DFT results

- AlGaS2Te (Pmm2), +3% shear strain between [100] and [001]: HSE calculated direct band gap 3.305 eV, hole eff. mass (directional harmonic avg.) 2.058 m0, strain energy E_s 1.646 meV/atom, tangential stress 0.679 GPa
- stannite Cu2CdSiTe4 (I-42m), +2.4% biaxial strain in the (110) plane: revPBE0 calculated direct band gap 1.737 eV
- TlCdSbBr6 (P312): GGA-PBEsol minimum optical phonon frequency ω_min at the Γ point (imaginary modes negative) 19.05 1/cm, relative permittivity ε_r (electronic contribution, averaged over directions) 4.764, polarization-averaged long-wavelength refractive index 2.183
- triclinic Pb₃HgTe₄ (P1̄, no. 2), ordered, space group P1̄: ωB97X (remark: doubtful: it includes the strain energy of another functional's geometry) energy relative to the C2/m ordering -15.11 meV/atom
- A15 V3Pt (Pm-3n), at 6 GPa: SevenNet-l3i5 (machine-learned potential) V/N 13.6 A^3/atom [measured: V3Pt (Pm-3n) at ambient pressure: volume = 13.95 Å³/atom (diffraction)]
- orthorhombic MnFe₃ (Pmma, no. 51): GGA-PBEsol V/N 10.8 A^3/atom
- monoclinic C₆H₄S₄ (P2₁/c, no. 14), under 3 GPa: r2SCAN+D3(BJ) (remark: without LO-TO splitting) top zone-centre optical mode 3248 1/cm
- cubic MgGa₃ (Pm3̄m, no. 221): GW (G₀W₀@PBE) density of electronic states g(E) within roughly 0.2 eV on either side of the Fermi level 0.344 states/eV per atom
- tetragonal BaAg₂AlTe₄ (I4̄2m, no. 121): GGA-PBEsol density of electronic states g(E) within roughly 0.2 eV on either side of the Fermi level 0.365 states/eV per atom
- Ag7Ge (Fm-3m): GFN1-xTB (tight binding) bulk modulus B_0 108 GPa
- tetragonal Ba₂IrHgN (P4/mmm, no. 123): r2SCAN+SOC V/N 25.9 A^3/atom
- triclinic C₉H₄Cl₃IO (P1̄, no. 2), under 3 GPa: MN15 calculated direct band gap 6.008 eV
- Sb2Al5P4As3 (R3m): GGA-PBEsol ΔH_f -0.19 eV atom⁻¹
- orthorhombic InTaO₄ (Cmc2₁, no. 36): GGA-PBEsol (remark: doubtful) hole eff. mass (directional harmonic avg.) 1.426 m0
- Hf3Pd (Pm-3n): r2SCAN+rVV10 calculated bandgap 0.00 eV
- monoclinic Ge₁₀SiC (Cm, no. 8): PET-OMAD-S (machine-learned potential) minimum optical phonon frequency ω_min at the Γ point (imaginary modes negative) 57.72 1/cm
- trigonal Ga₆N₂P₃As (P3m1, no. 156), [11̄00]–[0001] shear strain: +3%: r²SCAN strain energy E_s 2.522 meV/atom, tangential stress 1.509 GPa
- rhombohedral Cd₃Al₂O₆ (R3m, no. 160), lattice parameters set to Mg₃Al₂O₆ values: HSE calculated bandgap 1.92 eV
- tetragonal LuVNO (P4/mmm, no. 123): PET-OMat-S (machine-learned potential) arithmetic mean of the Voigt and Reuss shear moduli 113.2 GPa, Hill-averaged Young's modulus 273.9 GPa, polycrystalline Poisson's ratio ν (Hill average) 0.210, longitudinal wave velocity of the polycrystalline aggregate 5.934 km/s, isotropic aggregate V_S 3.597 km/s, θ_D^el 515.0 K
- monoclinic Mg₂TaN₃ (C2/c, no. 15), -0.75% [010] uniaxial strain: r²SCAN V/N 12.2 A^3/atom
- trigonal KYFeCl₆ (P312, no. 149): GGA-PBEsol ΔH_f -1.72 eV atom⁻¹
- SiO2 (Ama2), at 8 GPa: HSE calculated bandgap 8.18 eV [measured: SiO2 (phase not stated) at ambient pressure: band gap = 9.0 eV (300 K)]
- orthorhombic W₂RuPt (Pmmm, no. 47): HSE calculated bandgap 0.00 eV
- TaNi2B4 (Immm): LDA calculated bandgap 0.00 eV
- NiAs-type PtSn (P6₃/mmc, no. 194): GGA-PBEsol density of electronic states g(E) within roughly 0.2 eV on either side of the Fermi level 0.364 states/eV per atom, Fermi velocity averaged over the Fermi surface 9.809 10⁵ m/s, arithmetic mean of the Voigt and Reuss shear moduli 47.53 GPa, Hill-averaged Young's modulus 128.8 GPa, elastic modulus C11 186.9 GPa, elastic modulus C12 137.4 GPa
- hexagonal Sc₃YN₂ (P6₃/mmc, no. 194), under 4 GPa: PET-OMat-S (machine-learned potential) V/N 16.3 A^3/atom
- rhombohedral Sc₃Ag₃VTe₈ (R3̄m, no. 166): GGA-PBEsol calculated bandgap 0.00 eV
- tetragonal K₂TeBrCl₅ (I4mm, no. 107), -1.2% [100] uniaxial strain: B3PW91 calculated direct band gap 3.733 eV
- Nb2Sn2S7Se (P3m1): r2SCAN+rVV10 (remark: doubtful: it includes the strain energy of another functional's geometry) ΔH_f -0.71 eV atom⁻¹
- VFeCoPd (Pmmm): GGA-PBEsol (remark: doubtful; without LO-TO splitting) top zone-centre optical mode 259 1/cm
- triclinic MnPd₄ (P1̄, no. 2), -0.5% [010] uniaxial strain: r²SCAN lattice parameter a 3.945 Å, lattice parameter b 4.752 Å, lattice constant c 4.790 Å, mass density 10.69 g/cm3, ⟨d_NN⟩ 2.742 Å, minimum first-shell distance around Pd 2.741 Å
- rhombohedral COSe (R3m, no. 160): G0W0+BSE binding energy of the first direct exciton 3.780 eV, optical gap (lowest bright exciton) 6.606 eV, real part of the complex refractive index at 589 nm with excitonic effects 1.615